DFT results

DFT-PBEsol run on YScAlN3 (P3m1) finished: density = 4.992 g/cm³, mean distance to the nearest neighbour = 2.210 Å, lattice constant a = 3.180 Å, lattice constant c = 7.704 Å, mean distance from the Al site to its 6 nearest neighbours = 2.148 Å
DFT (r2SCAN) run on ordered Si0.5Ge0.5 (No. 164), +3.6% strain applied along the [0001] axis finished: volume = 22 Å³/atom
DFT-PBEsol run on HfPtSi (No. 216) finished: computed band gap = 1.3 eV
PBE+SOC run on ZnCu (No. 194) finished: computed band gap = 0.0 eV; vs expt.: ZnCu (Pm-3m): band gap 0 eV (metallic, no gap)
DFT-PBEsol run on K2HF (No. 123) finished: longitudinal speed of sound in a polycrystal = 4.576 km/s, transverse speed of sound in a polycrystal = 2.678 km/s, elastic Debye temperature = 327.7 K
DFT-PBE run on WTaN2 (No. 156) finished: density of states within about 0.2 eV of the Fermi level = 0.753 states/eV per atom, mean Fermi velocity = 2.733 10⁵ m/s
DFT (LDA) run on RuNbN (No. 129) finished: volume = 12 Å³/atom
DFT-PBEsol run on 2H delafossite copper aluminum dioxide finished: lowest optical phonon at the zone centre (negative if imaginary) = 72.42 cm⁻¹, mean lattice thermal conductivity at 300 K = 59.86 W/(m K), lattice thermal conductivity across the c axis at 300 K = 53.14 W/(m K), lattice thermal conductivity along the c axis at 300 K = 73.30 W/(m K), mean lattice thermal conductivity at 300 K with a single isotope of each element = 60.69 W/(m K); vs expt.: CuAlO2 (delafossite, R-3m): thermal conductivity 3.5 W/(m K) (298 K, bulk material)
PBE+D3(BJ) run on brucite MgH2O2 (No. 164), under 3 GPa finished: bulk modulus = 75 GPa; vs expt.: MgH2O2 (brucite (CdI2-type, trigonal), P-3m1): bulk modulus 39.6 GPa (300 K, synchrotron powder X-ray diffraction under pressure)
PBE0 run on zinc-blende aluminum monophosphide, under 4.5 GPa finished: computed smallest direct gap = 5.336 eV; vs expt.: AlP (F-43m) at ambient pressure: smallest direct gap 3.6 eV (298 K, at zone centre)
DFT-PBEsol run on H-phase Ti2CS finished: resistivity from phonons at 300 K (in the basal plane) = 13.89 μΩ cm, resistivity from phonons at 300 K (along c) = 17.07 μΩ cm, electron-phonon coupling constant λ = 0.112, electrons' mean free path at 300 K = 20.59 nm; vs expt.: resistivity 52 μΩ cm (MAX phase, 300 K, residual resistivity ratio 2.3), resistivity 52 μΩ cm (211 MAX phase, 300 K)
DFT (r2SCAN) run on beta-lithium aluminide, +2% strain applied along the [110] axis finished: density of states within about 0.2 eV of the Fermi level = 0.130 states/eV per atom, energy relative to the unstrained cell = 1.628 meV/atom, uniaxial stress, positive in tension = 1.696 GPa